Simulation summary

[HSEsol] K2SiO3 [P2_1/c, monoclinic]: volume = 16.4 Å³/atom; vs lab value: volume = 16.80 Å³/atom (diffraction)
[PBEsol] theta-CuAl2 [I4/mcm]: volume = 14.4 Å³/atom; vs lab value: volume = 14.96 Å³/atom (diffraction)
[BLYP] orthopyroxene-type MnGeO3: volume = 13.2 Å³/atom; vs lab value: volume = 12.20 Å³/atom (diffraction)
[rev-vdW-DF2] Cu [Fm-3m]: volume = 11.7 Å³/atom; vs lab value: volume = 11.60 Å³/atom (diffraction)
[LDA] Tl3CuNb2Se12 [P2_1/c, monoclinic]: volume = 24.5 Å³/atom; vs lab value: volume = 26.09 Å³/atom (175 K, diffraction)
[revPBE] spinel HgCr2Se4: volume = 23.7 Å³/atom
[OFR2] SbSeI [Pnma]: volume = 31.6 Å³/atom; vs lab value: volume = 31.15 Å³/atom (diffraction)
[RPBE] chalcopyrite CuFeS2: volume = 18.8 Å³/atom; vs lab value: volume = 18.22 Å³/atom (diffraction)
[RPBE] Ba2YbTaO6 [Fm-3m]: volume = 15.6 Å³/atom; vs lab value: volume = 14.77 Å³/atom (diffraction)
[AM05] Tl3AsS4 [Pnma, orthorhombic]: volume = 28.4 Å³/atom; vs lab value: volume = 27.39 Å³/atom (diffraction)
[PBE] beta-Ga2Se3: volume = 26.2 Å³/atom; vs lab value: volume = 24.56 Å³/atom (diffraction)
[BLYP] L12 ScPt3 [Pm-3m]: volume = 17.0 Å³/atom; vs lab value: volume = 15.50 Å³/atom (diffraction)
[r2SCAN] hexagonal Na3Sb [P6_3/mmc, hexagonal]: volume = 29.3 Å³/atom; vs lab value: volume = 29.48 Å³/atom (diffraction)
[rev-vdW-DF2] CsTmZnTe3 [Cmcm]: volume = 35.0 Å³/atom; vs lab value: volume = 34.86 Å³/atom (153 K, diffraction)
[revPBE] mullite-type BiMn2O5: volume = 12.1 Å³/atom; vs lab value: volume = 11.59 Å³/atom (diffraction)
[optB86b-vdW] alamosite (PbSiO3): volume = 14.9 Å³/atom; vs lab value: volume = 14.93 Å³/atom (diffraction)
[MACE-MPA-0 (a learned potential that was trained on PBE), at its own relaxed structure and not DFT's] galena (PbS) [Fm-3m, cubic]: volume = 27.3 Å³/atom; vs lab value: volume = 26.06 Å³/atom (250 K, diffraction)
[PBEsol, at 300 K with vibrations, on the crystal relaxed again in that] L10 TiAl: volume = 15.9 Å³/atom
[r2SCAN] orthorhombic BaBr2 [Pnma]: volume = 34.6 Å³/atom; vs lab value: volume = 33.90 Å³/atom (diffraction)
[revTPSS] PtAs2 [Pa-3]: volume = 17.9 Å³/atom; vs lab value: volume = 17.70 Å³/atom (diffraction)
[r2SCAN+rVV10] YNiAl [P-62m]: volume = 17.9 Å³/atom
[HSE06+D3] IrGe [Pnma, orthorhombic]: volume = 14.7 Å³/atom; vs lab value: volume = 15.37 Å³/atom (diffraction)
[HSE06] Zn2SiO4 [R-3]: volume = 12.5 Å³/atom; vs lab value: volume = 12.42 Å³/atom (diffraction)
[PBEsol] CuFeSe2 [P-42m]: volume = 19.7 Å³/atom; vs lab value: CuFeSe2 (P-42c): volume = 21.12 Å³/atom (diffraction)